* cesium auride (CsAu) (Fm-3m, #225): HSE06 hybrid DFT calculated energy gap 2.65 eV; vs experiment: CsAu (Pm-3m): optical gap 2.6 eV (optical absorption)
* lithium zinc phosphide (LiZnP) (F-43m, #216), at 6 gigapascals: WC calculated smallest direct gap 1.901 eV
* Fe4Pd6ZnAg (I4/mmm, #139): r2SCAN meta-GGA ΔE_f -0.18 eV/atom
* ZrTi2Pt3Si3 (P3m1), +2% biaxial strain in the (0001) plane: PBEsol0 calculated smallest direct gap 2.853 eV
* SrAu2Si2 (I4/mmm, #139): DFT (PBEsol) average DOS within approximately ±0.2 eV of the Fermi level 0.308 states/eV per atom
* Na2SrBiF (P4/mmm, #123): evGW0@r²SCAN calculated energy gap 1.42 eV
* NaAgIn2S2Te2 (C2): DD-RSH-CAM calculated energy gap 2.08 eV
* Zn6TiO8 (Fm-3m), +0.75% uniaxial strain along [111]: r2SCAN meta-GGA (remark: without LO-TO splitting) highest optical phonon frequency at Γ 630 cm^-1
* LiAuO2 (C2/m): PBEsol+D3(BJ) m_e* 0.57 m_e
* calcium nitride fluoride (Ca2NF) (R-3m, #166): HSE06 hybrid DFT calculated energy gap 3.05 eV
* NbCr3C4 (Pm-3m, #221): SevenNet-0 (machine-learned potential) compression modulus 249 GPa
* Pb2Sn2SeS2Te (Cm, #8): HSE06 hybrid DFT ΔE_f -0.43 eV/atom